Simulation summary

At the HSE level, SnZnCs2Te4 [I-42m] shows a lattice thermal conductivity κ_a at room temperature (Boltzmann transport, HSE06 hybrid functional) of 0.38 W/m·K, a κ_lat along the b axis at room temperature from the phonon Boltzmann equation in HSE06 of 0.38 W/m·K, a phonon thermal conductivity along c at room temperature from Boltzmann transport calculations with the HSE06 hybrid functional of 1.50 W/m·K, a Λ at κ_cum/κ_L = 0.5 (HSE06 phonon BTE, 300 K) of 7.2 nm, an isotopically pure mean κ_L at room temperature (HSE06, BTE) of 0.76 W/m·K and a proportion of heat-carrying phonon scattering due to 4-phonon interactions at room temperature (Peierls-Boltzmann equation, HSE06 hybrid functional) of 16.5 %. According to HSE, SnCaO3 [Pnma] has a lattice thermal conductivity κ_a at room temperature (Boltzmann transport, HSE06 hybrid functional) of 6.27 W/m·K, a κ_lat along the b axis at room temperature from the phonon Boltzmann equation in HSE06 of 6.93 W/m·K, a phonon thermal conductivity along c at room temperature from Boltzmann transport calculations with the HSE06 hybrid functional of 6.80 W/m·K, a Λ at κ_cum/κ_L = 0.5 (HSE06 phonon BTE, 300 K) of 37.6 nm, an isotopically pure mean κ_L at room temperature (HSE06, BTE) of 6.73 W/m·K and a proportion of heat-carrying phonon scattering due to 4-phonon interactions at room temperature (Peierls-Boltzmann equation, HSE06 hybrid functional) of 13.1 %. In the lab, it shows a thermal conductivity of 0.03 W/(cm K) (ceramic, 337.4 K, sample density 5.08 g/cm3, water absorption 0.57%, longitudinal heat flow) and a thermal conductivity of 0.03 W/(cm K) (337.4 K, specimen density 5.08 g/cm3, 0.57% water absorption, second run). At the HSE level, SnNd2Te [I4_1/amd] (remark: without scattering by electrons; metallic, and in good metals electrons carry most of the heat; the lattice part leaves out scattering by electrons, so may be too high) shows a lattice thermal conductivity κ_a at room temperature (Boltzmann transport, HSE06 hybrid functional) of 20.42 W/m·K, a κ_lat along the b axis at room temperature from the phonon Boltzmann equation in HSE06 of 20.42 W/m·K, a phonon thermal conductivity along c at room temperature from Boltzmann transport calculations with the HSE06 hybrid functional of 15.45 W/m·K, an isotopically pure mean κ_L at room temperature (HSE06, BTE) of 20.12 W/m·K and a lattice thermal conductivity along the most conductive direction at room temperature from the Boltzmann transport equation with HSE06 of 20.42 W/m·K. At the HSE level, Ni2SiO4 spinel (remark: without scattering by spins) shows a lattice thermal conductivity κ_a at room temperature (Boltzmann transport, HSE06 hybrid functional) of 26.12 W/m·K, a κ_lat along the b axis at room temperature from the phonon Boltzmann equation in HSE06 of 26.12 W/m·K, a phonon thermal conductivity along c at room temperature from Boltzmann transport calculations with the HSE06 hybrid functional of 26.12 W/m·K, an isotopically pure mean κ_L at room temperature (HSE06, BTE) of 26.76 W/m·K and a HSE06 lattice thermal conductivity along the most conductive direction at room temperature of 26.12 W/m·K. According to HSE, SnIn2ZnO6 [R3] has a lattice thermal conductivity κ_a at room temperature (Boltzmann transport, HSE06 hybrid functional) of 6.38 W/m·K, a κ_lat along the b axis at room temperature from the phonon Boltzmann equation in HSE06 of 6.38 W/m·K, a phonon thermal conductivity along c at room temperature from Boltzmann transport calculations with the HSE06 hybrid functional of 5.83 W/m·K, a Λ at κ_cum/κ_L = 0.5 (HSE06 phonon BTE, 300 K) of 52.2 nm, an isotopically pure mean κ_L at room temperature (HSE06, BTE) of 6.24 W/m·K and a proportion of heat-carrying phonon scattering due to 4-phonon interactions at room temperature (Peierls-Boltzmann equation, HSE06 hybrid functional) of 11.1 %. According to HSE, IrCs4O4 [C2/m] (remark: without scattering by spins) has a lattice thermal conductivity κ_a at room temperature (Boltzmann transport, HSE06 hybrid functional) of 0.59 W/m·K, a κ_lat along the b axis at room temperature from the phonon Boltzmann equation in HSE06 of 0.95 W/m·K, a phonon thermal conductivity along c at room temperature from Boltzmann transport calculations with the HSE06 hybrid functional of 0.64 W/m·K, an isotopically pure mean κ_L at room temperature (HSE06, BTE) of 0.78 W/m·K and a lattice thermal conductivity along the most conductive direction at room temperature from the Boltzmann transport equation with HSE06 of 0.95 W/m·K. At the HSE level, BiCa2F [P2_1/c] shows a lattice thermal conductivity κ_a at room temperature (Boltzmann transport, HSE06 hybrid functional) of 1.16 W/m·K, a κ_lat along the b axis at room temperature from the phonon Boltzmann equation in HSE06 of 1.23 W/m·K, a phonon thermal conductivity along c at room temperature from Boltzmann transport calculations with the HSE06 hybrid functional of 1.03 W/m·K, a Λ at κ_cum/κ_L = 0.5 (HSE06 phonon BTE, 300 K) of 22.2 nm, an isotopically pure mean κ_L at room temperature (HSE06, BTE) of 1.14 W/m·K and a proportion of heat-carrying phonon scattering due to 4-phonon interactions at room temperature (Peierls-Boltzmann equation, HSE06 hybrid functional) of 17.8 %. At the HSE level, Gd2NaTe3 [Immm] (remark: without scattering by electrons or spins, k-mesh untested; metallic, and in good metals electrons carry most of the heat; the lattice part leaves out scattering by electrons, so may be too high) shows a lattice thermal conductivity κ_a at room temperature (Boltzmann transport, HSE06 hybrid functional) of 3.90 W/m·K, a κ_lat along the b axis at room temperature from the phonon Boltzmann equation in HSE06 of 6.07 W/m·K, a phonon thermal conductivity along c at room temperature from Boltzmann transport calculations with the HSE06 hybrid functional of 3.42 W/m·K, an isotopically pure mean κ_L at room temperature (HSE06, BTE) of 4.51 W/m·K and a lattice thermal conductivity along the most conductive direction at room temperature from the Boltzmann transport equation with HSE06 of 6.07 W/m·K. According to HSE, M-TaDyO4 has a lattice thermal conductivity κ_a at room temperature (Boltzmann transport, HSE06 hybrid functional) of 6.68 W/m·K, a κ_lat along the b axis at room temperature from the phonon Boltzmann equation in HSE06 of 4.24 W/m·K, a phonon thermal conductivity along c at room temperature from Boltzmann transport calculations with the HSE06 hybrid functional of 6.57 W/m·K, a Λ at κ_cum/κ_L = 0.5 (HSE06 phonon BTE, 300 K) of 21.7 nm, an isotopically pure mean κ_L at room temperature (HSE06, BTE) of 5.67 W/m·K and a proportion of heat-carrying phonon scattering due to 4-phonon interactions at room temperature (Peierls-Boltzmann equation, HSE06 hybrid functional) of 5.3 %. According to HSE, wurtzite-stannite SnZnCu2S4 has a lattice thermal conductivity κ_a at room temperature (Boltzmann transport, HSE06 hybrid functional) of 9.02 W/m·K, a κ_lat along the b axis at room temperature from the phonon Boltzmann equation in HSE06 of 7.80 W/m·K, a phonon thermal conductivity along c at room temperature from Boltzmann transport calculations with the HSE06 hybrid functional of 9.21 W/m·K, a Λ at κ_cum/κ_L = 0.5 (HSE06 phonon BTE, 300 K) of 249.0 nm, an isotopically pure mean κ_L at room temperature (HSE06, BTE) of 8.76 W/m·K and a proportion of heat-carrying phonon scattering due to 4-phonon interactions at room temperature (Peierls-Boltzmann equation, HSE06 hybrid functional) of 17.7 %. In the lab, SnZnCu2S4 (I-4) shows a thermal conductivity of 5.1 W/(m K) (single crystal, 295 K, 3-omega method) and a thermal conductivity of 4.72 W/(m K) (300 K). According to HSE, wurtzite BP [P6_3mc] has a lattice thermal conductivity κ_a at room temperature (Boltzmann transport, HSE06 hybrid functional) of 504.44 W/m·K, a κ_lat along the b axis at room temperature from the phonon Boltzmann equation in HSE06 of 504.44 W/m·K, a phonon thermal conductivity along c at room temperature from Boltzmann transport calculations with the HSE06 hybrid functional of 408.07 W/m·K, a Λ at κ_cum/κ_L = 0.5 (HSE06 phonon BTE, 300 K) of 721.9 nm, an isotopically pure mean κ_L at room temperature (HSE06, BTE) of 519.77 W/m·K and a proportion of heat-carrying phonon scattering due to 4-phonon interactions at room temperature (Peierls-Boltzmann equation, HSE06 hybrid functional) of 2.0 %. Experimentally, BP (F-43m) has a thermal conductivity of 350 W/(m K) (300 K). Experimentally, BP (zincblende, F-43m) has a thermal conductivity of 4.6 W/(cm K). According to HSE, Ga2Zn3CdAg2S8 [P1] has a lattice thermal conductivity κ_a at room temperature (Boltzmann transport, HSE06 hybrid functional) of 4.06 W/m·K, a κ_lat along the b axis at room temperature from the phonon Boltzmann equation in HSE06 of 3.73 W/m·K, a phonon thermal conductivity along c at room temperature from Boltzmann transport calculations with the HSE06 hybrid functional of 3.92 W/m·K, a Λ at κ_cum/κ_L = 0.5 (HSE06 phonon BTE, 300 K) of 185.6 nm, an isotopically pure mean κ_L at room temperature (HSE06, BTE) of 3.93 W/m·K and a proportion of heat-carrying phonon scattering due to 4-phonon interactions at room temperature (Peierls-Boltzmann equation, HSE06 hybrid functional) of 20.1 %. According to HSE, InCd2CuS4 [I-42m] has a lattice thermal conductivity κ_a at room temperature (Boltzmann transport, HSE06 hybrid functional) of 7.68 W/m·K, a κ_lat along the b axis at room temperature from the phonon Boltzmann equation in HSE06 of 7.68 W/m·K, a phonon thermal conductivity along c at room temperature from Boltzmann transport calculations with the HSE06 hybrid functional of 8.41 W/m·K, a Λ at κ_cum/κ_L = 0.5 (HSE06 phonon BTE, 300 K) of 198.0 nm, an isotopically pure mean κ_L at room temperature (HSE06, BTE) of 8.00 W/m·K and a proportion of heat-carrying phonon scattering due to 4-phonon interactions at room temperature (Peierls-Boltzmann equation, HSE06 hybrid functional) of 21.1 %. At the HSE level, Zn3MgO4 [P-43m] shows a lattice thermal conductivity κ_a at room temperature (Boltzmann transport, HSE06 hybrid functional) of 37.59 W/m·K, a κ_lat along the b axis at room temperature from the phonon Boltzmann equation in HSE06 of 37.59 W/m·K, a phonon thermal conductivity along c at room temperature from Boltzmann transport calculations with the HSE06 hybrid functional of 37.59 W/m·K, a Λ at κ_cum/κ_L = 0.5 (HSE06 phonon BTE, 300 K) of 177.2 nm, an isotopically pure mean κ_L at room temperature (HSE06, BTE) of 40.58 W/m·K and a proportion of heat-carrying phonon scattering due to 4-phonon interactions at room temperature (Peierls-Boltzmann equation, HSE06 hybrid functional) of 7.3 %. At the HSE level, Ga4ZnAs4S [R3m] shows a lattice thermal conductivity κ_a at room temperature (Boltzmann transport, HSE06 hybrid functional) of 22.11 W/m·K, a κ_lat along the b axis at room temperature from the phonon Boltzmann equation in HSE06 of 22.11 W/m·K, a phonon thermal conductivity along c at room temperature from Boltzmann transport calculations with the HSE06 hybrid functional of 16.81 W/m·K, a Λ at κ_cum/κ_L = 0.5 (HSE06 phonon BTE, 300 K) of 223.8 nm, an isotopically pure mean κ_L at room temperature (HSE06, BTE) of 20.71 W/m·K and a proportion of heat-carrying phonon scattering due to 4-phonon interactions at room temperature (Peierls-Boltzmann equation, HSE06 hybrid functional) of 8.9 %. At the HSE level, Cd2SnGeP4 [I-4] shows a lattice thermal conductivity κ_a at room temperature (Boltzmann transport, HSE06 hybrid functional) of 15.85 W/m·K, a κ_lat along the b axis at room temperature from the phonon Boltzmann equation in HSE06 of 15.85 W/m·K, a phonon thermal conductivity along c at room temperature from Boltzmann transport calculations with the HSE06 hybrid functional of 14.91 W/m·K, a Λ at κ_cum/κ_L = 0.5 (HSE06 phonon BTE, 300 K) of 376.9 nm, an isotopically pure mean κ_L at room temperature (HSE06, BTE) of 16.26 W/m·K and a proportion of heat-carrying phonon scattering due to 4-phonon interactions at room temperature (Peierls-Boltzmann equation, HSE06 hybrid functional) of 13.0 %.